Simulation summary

Task: estimate the r2SCAN meta-GGA result for Cu8Ga7IrO16 (P1, no. 1).
Answer: volume 11.9 Å³ per atom

Task: estimate the r²SCAN+U result for ZnNiO2 (R-3m, no. 166).
Answer: volume 9.4 Å³ per atom

Q: What does r2SCAN meta-GGA give for Zr6N5 (C2/m, no. 12)?
A: The volume is 13.2 Å³ per atom.

Task: estimate the r²SCAN+rVV10 result for Ag2MgSiTe4 (I-42m, no. 121).
Answer: volume 30.8 Å³ per atom

Q: What does r²SCAN+U give for Co3Fe4(PO4)6 (P-1, no. 2)?
A: The volume is 11.1 Å³ per atom.
Measurements on it find a volume of 11.00 Å³/atom (diffraction).

Q: What does r2SCAN meta-GGA give for Ca7PbPt24O48 (Cmmm, no. 65)?
A: The volume is 12.0 Å³ per atom.

Task: estimate the DFT (PBEsol) result for Ti3V2Si3 (P63/mcm).
Answer: volume 14.0 Å³ per atom

Q: What does r2SCAN meta-GGA give for BaZnGeS4 (I222, no. 23)?
A: The volume is 25.9 Å³ per atom.

Q: What does HSE06 hybrid DFT give for CaGa2O4 (Fd-3m)?
A: The volume is 11.7 Å³ per atom.
Measurements on CaGa2O4 (P21/c) find a volume of 13.29 Å³/atom (diffraction).

Task: estimate the r2SCAN meta-GGA result for Ag2CdSnTe2Se2 (Fmm2, no. 42).
Answer: volume 30.9 Å³ per atom

Q: What does r2SCAN meta-GGA give for Ba2YCoO5 (P21/c, no. 14)?
A: The volume is 16.6 Å³ per atom.

Task: estimate the rev-vdW-DF2 result for YC (C2/m, no. 12).
Answer: volume 17.8 Å³ per atom